Simulation summary

crystal, space group, case, functional, cell volume per atom [Å³ per atom], lab value
kotulskite (palladium monotelluride), No. 194, "(0001) biaxial strain, ε = -0.5%", N12, 21, unstrained PdTe (P63/mmc): volume 21.17 Å³/atom (diffraction)
LiZrIrGe, F-43m, -, DFT (r2SCAN), 15, -
monoclinic Mg2Si2PSbAs2, No. 5, -, hybrid DFT (HSE06), 24, -
orthorhombic Hf3Ti2In, No. 65, -, PET-MAD-S 1.6 (machine-learned potential), 20, -
orthorhombic Hf2ZrGa3, No. 65, -, WC, 18, -
trigonal Cd3Zn3SeTe5, No. 156, external pressure of 2 GPa, r²SCAN0, 29, -
tetragonal ZrHf2Mo, No. 123, -, vdW-DF3-opt1, 20, -
GeSi3, R-3, -, DFT (r2SCAN), 19, -
rhombohedral Ni3In2Sn, No. 155, -, BEEF-vdW, 18, -
Pd5SnGe, P4/mmm, -, MACE-MPA-0 (machine-learned potential), 17, -
monoclinic SrSb2, No. 11, -, r²SCAN-L, 33, -
trigonal Se, P3121, +3% uniaxial strain along [0001], PET-MAD-S 1.6+D3(BJ) (machine-learned potential), 27, unstrained Se (P3121): volume 27.26 Å³/atom (diffraction)